Calculated properties

We ran DFT (PBE) on Dy9Nb4Ni [P63/mmc] and found that its energy of formation is 0.1 eV/atom.

We ran DFT (PBEsol) on YSc2GaN4 [P4mm] (remark: doubtful: it includes the strain energy of another functional's geometry) and found that its energy of formation is -1.4 eV/atom.

When B2 CoHf [Pm-3m] is calculated with DFT (PBEsol) (remark: not the ground state), the energy of formation is -0.4 eV/atom. In experiments on CoHf (Pm-3m), the formation enthalpy is -95 kJ/mol (experimental value quoted from Guo and Kleppa).

When Hf5P5O2 [C2/m] is calculated with DFT (PBEsol), the energy of formation is -1.6 eV/atom.